Calculated properties

SrV₂O₆ (strontium vanadium oxide) (C2/c, No. 15); r2SCAN meta-GGA; volume per atom: 18 Å³ per atom; vs measured: SrV2O6 (Pnma): volume 12.49 Å³/atom (diffraction)
HfNi₂As₂ (hafnium nickel arsenide) (P-3m1, No. 164); r2SCAN+rVV10; volume per atom: 16 Å³ per atom